Task: estimate the r2SCAN result for Zn3CdTe2Se2 in Cmm2.
Answer: volume 27.1 Å³ per atom

Q: What does PBE give for B2NAs in C2/m?
A: The lattice parameter a is 13.23 Å, the b is 2.634 Å, the c-axis length is 5.380 Å and the ∠(a, c) of the conventional cell is 104.4 deg.

Task: estimate the PBEsol result for a neutral vacancy on the Mg sublattice (V_{Mg}) (site 1 of 2) in MgZn2O3 in Cm (periodic cell with 36 atoms) (remark: doubtful: the moment doesn't fit the electron count, so bands are partly filled on this k-mesh).
Answer: net spin magnetization integrated over the cell 1.887 μ_B and largest on-site spin moment 0.217 μ_B

Task: estimate the PBEsol result for LaBiScAlO6 in I-4.
Answer: crystallographic density Dx 7.266 g/cm³, average nearest-neighbor distance 2.025 Å, lattice parameter a 5.481 Å, c-axis length 7.849 Å, avg. distance from La to its 8 NNs 2.610 Å and avg. distance from Bi to its 8 NNs 2.589 Å

Q: What does PBEsol give for MnFe3F8 in Cmmm (remark: not the ground state)?
A: The largest on-site spin moment is 4.463 μ_B.

Q: What does MACE-MPA-0 (machine-learned potential) give for Zn substituting for Cu in Au3CuNi2Sn2 in Amm2 (1 in 4)?
A: The substitution energy E_sub is -0.34 eV.

Task: estimate the PBEsol result for MgCdTe2 in P3m1.
Answer: lattice parameter a 4.575 Å and c-axis length 7.464 Å

Q: What does r2SCAN+D3(BJ) give for a substitutional Sn impurity at the Sb site (Sn_{Sb}) in paraelectric SbSI (substitution level 1/8)?
A: The substitution energy E_sub is 0.25 eV.

Q: What does r2SCAN give for Ru2Pt in Immm?
A: The formation enthalpy is 0.01 eV/atom.

Q: What does LDA give for hexagonal Na3Bi(10-10) in P63/mmc (slab thickness = 14.0 Å)?
A: The workfunction is 3.33 eV.

Q: What does r2SCAN+D3(BJ) give for Hf3SnS8 in P-3m1?
A: The volume is 22.7 Å³ per atom.

Q: What does PBE+D3(BJ) give for a two-dimensional (2D) nanosheet of ordered In0.5Ga0.5Se in R3m (layer count 2)?
A: The energy of cleavage is 0.32 J m⁻².

Q: What does r2SCAN give for ordered Ta0.5Nb1.5VC3(100) in C2/m (slab thickness = 9.2 Å)?
A: The N(E) within ~0.2 eV of EF is 0.427 states/eV per atom.

Task: estimate the PBE result for TiTaSi2 in Immm (with +1% equibiaxial strain parallel to (010) in the ordered crystal's frame).
Answer: N(E) within ~0.4 eV of EF 0.518 states/eV per atom

Q: What does HSE06@PBE give for a substitutional Hg impurity at the Al site (Hg_{Al}) in K2AlF5 in P4/mmm (substitution level 1/4)?
A: The theoretical largest eigenvalue gap in the neighborhood of the Fermi level is 4.399 eV, the theoretical highest occupied to lowest unoccupied eigenvalue gap is 2.156 eV, the net spin magnetization integrated over the cell is 1 μ_B and the largest on-site spin moment is 0.306 μ_B.

Q: What does HSE06 give for a substitutional Mg impurity at the Sb site (Mg_{Sb}) in a sheet of GeBiSbSe4 (substitution level 1/4)?
A: The theoretical largest eigenvalue gap in the neighborhood of the Fermi level is 0.489 eV, the theoretical highest occupied to lowest unoccupied eigenvalue gap is 0.000 eV and the largest on-site spin moment is 0.133 μ_B.

Task: estimate the HSE06@PBE result for BaSnS2 in P21/c.
Answer: theoretical energy gap 2.33 eV
In the lab, it shows a band gap of 2.4 eV (monoclinic).

Task: estimate the PBE result for the (11-20) surface of CuZnSe2 in R3m (4.0 Å film).
Answer: average nearest-neighbor distance 2.336 Å, separation of the film's two opposite outermost atomic planes 2.619 Å and shortest interatomic distance 2.305 Å

Task: estimate the r2SCAN+D3(BJ) result for a sheet of GaSe in P-6m2 (2 layers).
Answer: EA 3.73 eV
As measured, GaSe (phase not stated) has an electron affinity of 3.35 eV.

Task: estimate the HSE06 result for CdTe(110) (slab thickness = 9.3 Å).
Answer: theoretical smallest valence-to-conduction band gap at the same k-point 2.271 eV
As measured, bulk CdTe (F-43m) has a band gap of 1.49 eV (300 K).

Task: estimate the PBE result for Ga2AlAs3(100) in I-4m2 (slab thickness = 8.1 Å).
Answer: average nearest-neighbor distance 2.472 Å, separation of the film's two opposite outermost atomic planes 6.635 Å and shortest interatomic distance 2.449 Å

Task: estimate the PBE+D3(BJ) result for a two-dimensional (2D) nanosheet of GeSSe in P3m1 (layer count 3).
Answer: average nearest-neighbor distance 2.478 Å, height difference Δz between the highest and lowest atoms 14.61 Å and average layer-to-layer distance 5.847 Å

Task: estimate the AM05 result for a neutral O interstitial in Ge3Si3N8 in C2 (28-atom cell, from the pure elements) (remark: doubtful: it includes the strain energy of another functional's geometry).
Answer: ΔEf 1.08 eV

Task: estimate the PBEsol result for beta-Ga2O3(100) in C2/m (slab thickness = 17.9 Å).
Answer: EA 4.87 eV
In the lab, the (100) surface of Ga2O3 (C2/m) shows an electron affinity of 4 eV (single crystal, (100) face, photoemission spectroscopy).

Q: What does PBE+D3(BJ) give for a two-dimensional (2D) nanosheet of ordered NiS0.5Te0.5 in R3m (layer count 2)?
A: The theoretical energy gap is 0.00 eV.

Q: What does PBE give for MoSi2-type AlAu2 in I4/mmm?
A: The N(E) within ~0.4 eV of EF is 0.280 states/eV per atom.

Task: estimate the PBE+D3(BJ) result for Cd2ZnS3(11-20) in P3m1 (slab thickness = 6.1 Å).
Answer: EA 4.02 eV

Q: What does HSEsol give for the (110) surface of galena (PbS) in Fm-3m (8.3 Å film)?
A: The theoretical energy gap is 1.90 eV.
As measured, bulk PbS (Fm-3m) has a band gap of 0.4 eV (bulk).

Task: estimate the PBE result for the (110) surface of NbFeCoSi in F-43m (6.2 Å film) (remark: doubtful: it includes the strain energy of another functional's geometry).
Answer: γ_surf 1.89 J m⁻²

Q: What does GFN1-xTB (tight binding) give for CSi3 in Cm?
A: The volume is 16.4 Å³ per atom.

Task: estimate the revPBE result for the (001) surface of B20 RuGe in P213 (9.7 Å film) (remark: doubtful: it includes the strain energy of another functional's geometry).
Answer: γ_surf 1.47 J m⁻²

Q: What does PBEsol give for InSn(010) in C2/m (slab thickness = 10.2 Å)?
A: The N(E) within ~0.2 eV of EF is 0.524 states/eV per atom.